First-principles data

With PBE0, we obtain for pyrite-type RuS$_2$ a unit-cell parameter a of 5.601 Å. As measured, it has a = 5.6 Å (pyrite, 298 K, X-ray diffraction).
With DFT (PBEsol), we obtain for cubic mercury fluoride (HgF$_2$) (#225) a unit-cell parameter a of 5.540 Å. Experiment gives HgF2 (Fm-3m) a = 5.55 Å (fluorite type (C1)).
With DFT (PBE), we obtain for rock-salt SmTe (Fm-3m) (4f electrons in the valence) a unit-cell parameter a of 6.498 Å. Measurements on it find a = 6.594 Å (cubic).
With r2SCAN meta-GGA, we obtain for B2 PdAl (#221) a unit-cell parameter a of 3.050 Å. In experiments on PdAl (Pm-3m), a = 3.049 Å (CsCl type, phase stable above 1128 K).
With SCAN, we obtain for tetragonal MoSi$_2$ a unit-cell parameter a of 3.191 Å and a c-axis lattice parameter of 7.833 Å. Experiment gives it a = 3.2, c = 7.86 Å (C11b).
Calculations on gray tin (Sn) with DFT (PBEsol) yield a unit-cell parameter a of 6.538 Å. In the lab, it shows a = 6.504 Å (diamond).
Calculations on Ti4O7 (P-1) with PBE0 yield a unit-cell parameter a of 5.648 Å, a unit cell dimension b of 6.937 Å, a c-axis lattice parameter of 7.118 Å, a unit cell angle ∠(b, c) of 63.56 deg, a β angle of 71.07 deg and a unit cell angle ∠(a, b) of 75.54 deg. Experiment gives it a = 5.593 Å (X-ray diffraction, on the paper's own axes).
With DFT (PBE), we obtain for monoclinic Nb$_3$Se$_5$Cl$_7$ (#11) (remark: it relaxed far from the starting structure) a unit-cell parameter a of 9.138 Å and a β angle of 106.21 deg.
Calculations on cubic RbBH$_4$ (#216) with HSEsol yield a unit-cell parameter a of 6.871 Å.
Calculations on Li2PbGeS4 (I-42m) with DFT-LDA yield a unit-cell parameter a of 6.421 Å and a c-axis lattice parameter of 7.593 Å. Measurements on it find a = 6.522, c = 7.76 Å (tetragonal, 173 K).
With r²SCAN+U, we obtain for Be3Mn4Si3O12S (P-43n) a unit-cell parameter a of 8.296 Å. In the lab, it shows a = 8.294 Å (helvine).
With RPBE, we obtain for hcp Gd (#194) a unit-cell parameter a of 3.707 Å and a c-axis lattice parameter of 5.946 Å. In experiments on it, a = 3.636, c = 5.783 Å.